DFT results

Task: estimate the DFT-PBE result for Mn₃CoNi₄ in Cmmm, no. 65.
Answer: average volume per atom 11.9 A^3/atom

Q: What does RPBE give for rocksalt TaC?
A: The average volume per atom is 11.4 A^3/atom.
In experiments on it, the volume is 11.04 Å³/atom (diffraction).

Q: What does DFT-PBEsol give for MnFePd6 in Fm-3m (-1.5% biaxial strain in the (001) plane) (remark: doubtful)?
A: The electron spin polarization in an energy window around E_F is -23.67 %.

Task: estimate the PET-OMat-S (machine-learned potential) result for LuYCo₄ in F4̄3m, no. 216.
Answer: Voigt–Reuss–Hill shear modulus 28.62 GPa, polycrystalline Young's modulus (Hill) 78.45 GPa, elastic constant C11 133.3 GPa, elastic constant C12 84.54 GPa and elastic constant C44 31.88 GPa

Q: What does MACE-MPA-0 (machine-learned potential) give for SrTi₂ZrO₆ in P4/mmm, no. 123 (at 8 GPa)?
A: The average volume per atom is 11.4 A^3/atom.

Q: What does PBE+U give for Ba₂YMn₃O₈ in P4/mmm, no. 123?
A: The magnetic moment per atom is 0.86 μB/atom.

Q: What does CHGNet 0.3.0 (machine-learned potential) give for ScLaBiAlO6 in R3?
A: The elastic constant C44 is 55.95 GPa, the Poisson's ratio from the Hill-averaged bulk and shear moduli is 0.317, the longitudinal wave velocity of the polycrystalline aggregate is 5.532 km s⁻¹, the polycrystalline transverse sound velocity is 2.864 km s⁻¹ and the Debye characteristic temperature from elastic data is 412.3 K.

Task: estimate the DFT-PBEsol result for tetragonal spinel LiZnNbO₄ (-1% biaxial strain in the (100) plane).
Answer: strain energy per atom 1.683 meV per atom and half-trace of the in-plane stress tensor (compression negative) -2.159 GPa